Computed values

We ran DFT-PBEsol on PbV₃O₈ (Cmmm, orthorhombic) and found that its cell volume per atom is 11 Å^3/atom. When ordered MgSe₀.₈Te₀.₂ (I4̄m2, tetragonal) is calculated with PBEsol+D3(BJ), the cell volume per atom is 27 Å^3/atom. We ran DFT-PBEsol on anatase hafnium dioxide (I4₁/amd, tetragonal) and found that its cell volume per atom is 14 Å^3/atom. Experimentally, HfO2 (P21/c) has a volume of 11.53 Å³/atom (diffraction). We ran EAM (force field) on Ag2CuAl (P4/mmm) (at 16 GPa) and found that its cell volume per atom is 14 Å^3/atom. We ran MACE-MPA-0 (machine-learned potential) on ordered AgGa₀.₅Al₀.₅O₂ (P6̄m2, hexagonal) and found that its cell volume per atom is 12 Å^3/atom. We ran RPBE on zinc-blende Si₀.₅Ge₀.₅ and found that its cell volume per atom is 23 Å^3/atom. We ran DFT-PBEsol on Na (Im-3m) and found that its cell volume per atom is 36 Å^3/atom. Measurements on it find a volume of 37.98 Å³/atom (78 K, diffraction). We ran SevenNet-0 (machine-learned potential) on HfSi3O8 (P3m1) and found that its cell volume per atom is 20 Å^3/atom. When Sn2ZrTiO6 (Pmm2) (+1% uniaxial strain along [001]) is calculated with DFT-PBE, the cell volume per atom is 15 Å^3/atom. When Hf2TiO6 (Immm) (at 4 GPa) is calculated with DFT-PBE, the cell volume per atom is 10 Å^3/atom. We ran DFT-r2SCAN on ordered Ta₀.₈Nb₀.₂N (P6̄m2, hexagonal) and found that its cell volume per atom is 11 Å^3/atom. We ran MEAM (force field) on B2 cobalt aluminide (uniaxial strain ∥ [001]: +0.75%) and found that its cell volume per atom is 12 Å^3/atom. We ran PET-OMAD-S (machine-learned potential) on Cd₃SeTe₂ (Cm, monoclinic) and found that its cell volume per atom is 32 Å^3/atom. When CuCrF₄ (I4₁md, tetragonal) is calculated with PBE+U, the cell volume per atom is 13 Å^3/atom. When ZrSi5Ge5C (Cm) is calculated with revPBE, the cell volume per atom is 21 Å^3/atom. We ran EAM (force field) on TiW₄ (Fmmm, orthorhombic) (-0.8% isotropic strain within the (001) plane) and found that its cell volume per atom is 16 Å^3/atom.